DFT results

Q: What does DFT (r2SCAN) give for Na2HfF6 (P-31m)?
A: The volume per atom is 13.7 A^3/atom.

Q: What does hybrid DFT (HSE06) give for andalusite (Al2SiO5)?
A: The volume per atom is 10.7 A^3/atom.
Measurements on it find a volume of 10.71 Å³/atom (295 K, diffraction).

Q: What does DFT-LDA give for LiPtSb (P63/mmc)?
A: The volume per atom is 16.9 A^3/atom.

Q: What does DFT (r2SCAN) give for CuO (Cccm)?
A: The volume per atom is 9.8 A^3/atom.
In the lab, CuO (C2/c) shows a volume of 10.13 Å³/atom (diffraction).

Q: What does hybrid DFT (HSE06) give for YFeO3 (P63cm)?
A: The volume per atom is 12.4 A^3/atom.
Experiment gives YFeO3 (Pnma) a volume of 11.19 Å³/atom (diffraction).

Q: What does DFT (r2SCAN) give for Bi2IrO5 (C2/c)?
A: The volume per atom is 13.7 A^3/atom.

Task: estimate the r²SCAN+U result for Ca2NiMoO6 (P4/mmm).
Answer: volume per atom 11.8 A^3/atom

Q: What does r²SCAN+rVV10 give for PbAuInO5 (Pna21)?
A: The volume per atom is 12.1 A^3/atom.